DFT (PBEsol) predicts that a lanthanum-on-lutetium substitution in Al8CoLu2 (space group No. 65) (on 1 of 6 sublattice sites) has a substitution energy of 0.66 eV.
PBE+D3(BJ) predicts that a sheet of Janus PtSSe (space group P3m1) (4 layers) (remark: doubtful) has a work function of 5.58 eV.
rVV10 gives a neutral hydrogen interstitial defect in graphite (carbon) (space group No. 194) (48-atom supercell) (remark: doubtful: the moment doesn't fit the electron count, so bands are partly filled on this k-mesh) a calculated gap between filled and empty levels of 0.000 eV.
DFT (LDA) predicts that spinel Rh2CuS4 (space group No. 227) has a volume of 16.3 Å³ per atom. Experiment gives Rh2CuS4 (Fd-3m) a volume of 16.76 Å³/atom (diffraction).
PBE+D3(BJ) predicts that NbScS2Se2 (space group No. 156) has a density of states within about 0.4 eV of the Fermi level of 0.690 states/eV per atom.
DFT (PBEsol) gives CoMnEuAs2 (space group No. 119) a largest spin moment on one atom of 6.670 μB.
DFT (LDA) predicts that an atomically thin sheet of orthorhombic molybdenum(VI) oxide (1 monolayer) has a hole mass (harmonic mean over directions) of 1.137 m_e.
SevenNet-0 (machine-learned potential) gives a neutral manganese-on-cobalt antisite in CoMnTi2 (space group No. 225) (32 atoms per supercell, pure elements as reference) a formation energy of 0.16 eV.
EAM (force field) predicts that AuPtTi2 (space group No. 123) has a volume of 17.1 Å³ per atom.
MACE-MPA-0 (machine-learned potential) gives SnHfCd4O8 (space group No. 10) a bulk modulus of 132 GPa.
DFT (PBE) gives the (010) facet of ordered W0.5Mo0.5O2 (space group No. 65) (10.5 Å thick layer) a surface energy of 1.28 J/m².
DFT (PBE) predicts that a cobalt-on-platinum substitution (site 2 of 2) in Pt3PdSi4 (space group No. 38) (16.7% Co doping) has a density of states within about 0.4 eV of the Fermi level of 0.153 states/eV per atom.
revPBE predicts that Ni substituting for Be (4-fold site) in CaBe2Ge2 (space group Cmme) (1 in 12) (remark: doubtful: it includes the strain energy of another functional's geometry) has a substitution energy of -0.28 eV.
vdW-DF-C09 gives a sheet of BP (space group P63/mmc) (2 layers) a mean electron effective mass of 0.05 electron masses.
EAM (force field) gives the (101) facet of CuAl2-type NiTa2 (5.6 Å thick layer) a surface energy of 2.30 J/m².
DFT (PBEsol) gives Ag2LiBr3 (space group No. 65) a shear modulus (Hill average) of 12.16 GPa, a Young's modulus (Hill average) of 33.45 GPa, a Poisson's ratio (Hill average) of 0.375, a longitudinal speed of sound in a polycrystal of 3.261 km/s and a transverse speed of sound in a polycrystal of 1.458 km/s.
DFT (PBE) gives the (010) facet of CuNiCo3 (space group No. 44) (3.5 Å thick layer) a mean distance to the nearest neighbour of 2.381 Å, a distance between the film's outermost nuclei of 2.206 Å and a shortest distance between two atoms of 2.342 Å.
DFT (r2SCAN) gives Nb2TaN3 (space group No. 187) a density of states within about 0.4 eV of the Fermi level of 0.082 states/eV per atom.
DFT (PBE) predicts that the (111) facet of L12-ordered Fe3Pt (8.6 Å thick layer) has a mean distance to the nearest neighbour of 2.612 Å, a distance between the film's outermost nuclei of 6.459 Å and a shortest distance between two atoms of 2.584 Å.
DFT (PBE) predicts that In3Ga2P3Sb2 (space group Cm) has a lattice constant a of 7.400 Å, a lattice constant b of 4.272 Å and a lattice constant c of 17.82 Å.
DFT (PBEsol) predicts that a (0001) film of Sb (about 7 Å thick, with As for the outermost Sb) has a density of states within about 0.2 eV of the Fermi level of 0.183 states/eV per atom.
DFT (PBEsol) gives a germanium-on-silicon substitution in titanium monosilicide (space group No. 65) (12.5% Ge-doped, under +1.2% (100) epitaxial strain) a density of states within about 0.4 eV of the Fermi level of 0.599 states/eV per atom.
MEAM (force field) predicts that the (10-10) facet of iron palladium (space group No. 194) (9.3 Å thick layer) has a surface energy of 1.81 J/m².
PBE+SOC predicts that the (100) facet of matlockite PbFCl (8.1 Å thick layer) has an ionization potential of 6.93 eV.
DFT (r2SCAN) gives a cobalt-on-copper substitution in CuAl2 (space group No. 164) (on 1 of 9 sublattice sites) a lattice constant a of 2.813 Å, a lattice constant c of 6.171 Å, a mean distance from the doped site to its 12 nearest neighbours of 2.653 Å and a change in volume per atom of -1.217 %.
HSE06@PBE gives the (001) facet of ordered Mg0.5Zn0.5O (space group No. 141) (6.5 Å thick layer) an ionization potential of 5.93 eV.
DFT (PBE) predicts that the (001) facet of thallium(I) iodide (space group No. 225) (3.6 Å thick layer) has a surface energy of 0.10 J/m².
PET-OMAD-S (machine-learned potential) predicts that MgZn5S3Te3 (space group P31m) has a formation energy of -0.59 eV per atom.
DFT (PBE) predicts that the (010) facet of GaIn2P2As (space group No. 44) (12.3 Å thick layer) has an ionization potential of 4.97 eV.
DFT (PBEsol) gives Ge2Si (space group No. 156) ((0001) biaxial strain ε = +4.5% (a {111} plane of the underlying cubic structure)) a lattice constant a of 4.138 Å and a lattice constant c of 9.498 Å.
DFT (PBEsol) gives ZnHgSe2O8 (space group No. 6) a volume of 13.0 Å³ per atom.
r2SCAN+rVV10 gives a bismuth-on-selenium substitution in palladium diselenide (space group No. 61) (on 1 of 16 sublattice sites) a substitution energy of -0.15 eV.